Computed values

rhombohedral intermetallic SrAu2Cu (R-3m, no. 166)
functional: HSE
calculated VBM–CBM gap: 0.00 eV

monoclinic intermetallic Ta2NbNi3Al6 (Cm, no. 8), neutral Nb-on-Al antisite (Nb_Al) (site 1 of 6), 36-atom cell, from the pure elements
functional: optPBE-vdW
E_form: 0.12 eV

cadmium germanium diphosphide chalcopyrite, Si-for-P substitution (Si_P), 25% Si
functional: HSE
calculated largest eigenvalue gap in the neighborhood of the Fermi level: 0.761 eV
calculated E_gap (HOMO-LUMO): 0.000 eV
measured: undoped CdGeP2 (I-42d): band gap 1.8 eV

hexagonal AlCaAsO (P63mc, no. 186)
functional: r²SCAN
harmonic average of the effective mass of holes over crystal directions: 0.347 m0

rutile SnO2 (P42/mnm), (101) surface, 8.0 Å film
functional: PBEsol+D3(BJ)
CBM depth below vacuum: 6.33 eV
measured: SnO2 (rutile, P42/mnm): electron affinity 4.5 eV (approximate, from conduction band minimum versus vacuum)

orthorhombic magnesium niobium sulfide MgNb2S4 (Pnnm, no. 58), neutral Nb-on-Mg antisite (Nb_Mg), 28-atom cell
functional: r²SCAN
remark: doubtful: a missing or small moment may come from starting with too little spin, or none
net spin magnetic moment per cell: 1 Bohr magnetons
largest atomic spin magnetic moment: 0.639 Bohr magnetons

tetragonal intermetallic SrScPd2Al (100) (I-4m2, no. 119), 8.5 Å film
functional: HSE12s+SOC
remark: doubtful: it includes the strain energy of another functional's geometry
surface energy per unit area: 1.02 J/m^2

trigonal tungsten titanium oxide WTi2O6 (P-31m, no. 162)
functional: PET-OMat-S (machine-learned potential)
G_H: 77.35 GPa
Young's modulus (Voigt–Reuss–Hill average): 207.1 GPa
elastic stiffness c11: 353.3 GPa
elastic stiffness c12: 185.9 GPa
elastic stiffness c13: 154.3 GPa
elastic stiffness c33: 261.8 GPa

Y3RhPd2Sn3 (P31m), Bi substituting for Sn, 1 in 9
functional: mBEEF
remark: doubtful: it includes the strain energy of another functional's geometry
energy of substitution: 0.33 eV

rock-salt uranium mononitride
functional: GGA-PBEsol
mean atomic volume: 13.9 Å³/atom
measured: volume 14.62 Å³/atom (diffraction)

tetragonal SrHfO3 (I4/mcm), Sb substituting for Hf, 1 in 6
functional: r²SCAN
lattice parameter a: 5.754 Å
c lattice constant: 8.323 Å
average distance from the dopant site to its 6 nearest neighbors: 2.116 Å
relative change in volume per atom: 0.747 %

monoclinic intermetallic Pd7Al3 (C2/m, no. 12)
functional: MACE-MPA-0 (machine-learned potential)
lowest ω_opt(Γ) (< 0 if imaginary): 77.55 cm-1

Hf2FeIr2CuGa2 (P-4m2), Zr substituting for Hf, 25% Zr
functional: r²SCAN
DOS within ~0.4 eV of E_F: 0.472 states/eV per atom
spin polarisation near the Fermi level: 12.02 %

In3GaAl2Sb6 (Pmm2), P substituting for Sb (site 3 of 4), 1 in 24
functional: HSE
energy of substitution: -0.22 eV

hexagonal ordered InSe0.5S0.5 (P63mc, no. 186), two-dimensional structure, 4 layers
functional: r2SCAN+D3(BJ)-ATM+SOC
effective mass of electrons: 0.19 m0

spinel cobalt orthogermanate, neutral Co-on-Ge antisite (Co_Ge), 28-atom cell, from the pure elements
functional: GGA-PBEsol
E_form: 2.09 eV

ZrIr7 (Fm-3m), neutral Ir vacancy (next to 12 Ir), 32-atom cell
functional: r²SCAN
DOS within ~0.4 eV of E_F: 0.694 states/eV per atom

WTe2 (tungsten telluride), Se-for-Te substitution (Se_Te) in a sheet, 7.14% Se
functional: HSE
thickness between the outermost atoms: 3.675 Å
average distance from the dopant site to its 3 nearest neighbors: 2.531 Å
relative variation of the area per atom: -1.008 %

rhombohedral AgGaTe2 (silver gallium ditelluride) (R3m, no. 160), neutral Ga vacancy (V_Ga), 28-atom cell
functional: optB88-vdW
DOS within ~0.4 eV of E_F: 0.354 states/eV per atom

tetragonal intermetallic Co4CuGa5 (110) (P4/mmm, no. 123), 6.0 Å film
functional: r²SCAN
remark: doubtful
surface energy per unit area: 1.39 J/m^2

L12 Pt3Cr, Sn-for-Cr substitution (Sn_Cr), 1 in 8
functional: N12
DOS within ~0.4 eV of E_F: 1.121 states/eV per atom
spin polarisation near the Fermi level: 55.20 %
largest atomic spin magnetic moment: 2.689 Bohr magnetons

rhombohedral lanthanum copper aluminum silicide La2CuAl6Si4 (10-11) (R-3m, no. 166), 7.2 Å film
functional: WC
work function Φ: 3.30 eV

orthorhombic AuZn3Pt8Ni8Sc4 (Fmm2, no. 42)
functional: r²SCAN
DOS within ~0.4 eV of E_F: 0.613 states/eV per atom
enthalpy of mixing ΔH_mix from the Imm2 end members ScNi2Pt2Au and ScNi2Pt2Zn: -8.818 meV per atom

La2Pt2Ge3 (P21/m), K substituting for La (9-fold site), 1 in 8
functional: rev-vdW-DF2
DOS within ~0.4 eV of E_F: 0.412 states/eV per atom

ordered Ta1.5Nb0.5Mn, (110) slab, about 9 Å thick ({110} on the underlying cubic axes), with Ti for the outermost Mn
functional: r²SCAN
work function Φ: 4.89 eV

hexagonal intermetallic NbCu2 (P63/mmc, no. 194)
functional: BEEF-vdW
remark: doubtful: it includes the strain energy of another functional's geometry
enthalpy of formation: 0.12 eV per atom

tetragonal Sc4Ge2O (100) (I4/mmm, no. 139), 10.3 Å film
functional: vdW-DF3-opt1
work function Φ: 3.47 eV

tetragonal ThNCl (thorium nitride chloride) (P4/nmm, no. 129), (100) slab, 12.1 Å film
functional: HSE
ionization potential: 5.22 eV

orthorhombic uranium palladium silicide UPd2Si2 (Fmmm, no. 69), Pt-for-Pd substitution (Pt_Pd), 1 in 12
functional: LDA
DOS within ~0.4 eV of E_F: 1.557 states/eV per atom
net spin magnetic moment per cell: 0.000 Bohr magnetons
largest atomic spin magnetic moment: 1.805 Bohr magnetons

tetragonal FePdOTe (P4/nmm, no. 129)
functional: HSE
DOS within ~0.2 eV of E_F: 0.362 states/eV per atom
spin polarisation near the Fermi level: -15.70 %
largest atomic spin magnetic moment: 3.713 Bohr magnetons

hexagonal intermetallic CaPt4Ga6 (P-6m2, no. 187), Hg-for-Ga substitution (Hg_Ga) (5-fold site), 1 in 18
functional: GGA-PBEsol
energy of substitution: 1.28 eV

triclinic ZrS2Br2 (P-1, no. 2), two-dimensional structure, 1 layer
functional: HISS
CBM depth below vacuum: 4.24 eV